DFT results

| Formula | Symmetry | System | Theory | Result | lab value |
|---|---|---|---|---|---|
| MnNi5 | P-62m | - | HLE17 | net magnetization 1.1 μB/atom | - |
| Al2 Ni1 Sc1 | Cmcm | uniaxially strained by +3.6% along [100] | DFT (LDA) | density of states within about 0.2 eV of the Fermi energy 0.482 states/eV per atom; energy relative to the unstrained structure 8.859 meV atom⁻¹; uniaxial normal stress (compression negative) 5.175 GPa | - |
| Ba2 Cu1 Pt3 Sn4 | P-4m2 | uniaxially strained by +1.5% along [001] | DFT (r2SCAN) | lattice parameter a 4.726 Å; length of lattice vector c 10.84 Å; D$_{calc}$ 9.593 g/cc; mean distance to the closest neighbouring atom 2.882 Å; smallest first-neighbour distance of tin 2.698 Å; maximum first-shell Sn–neighbour separation r$_{max}$ 2.755 Å | - |
| K1 Sb1 | P2$_{1}$/c | - | PET-OMAD-S (machine-learned potential) | atomic volume 37 Å3/atom | volume 37.39 Å³/atom (diffraction) |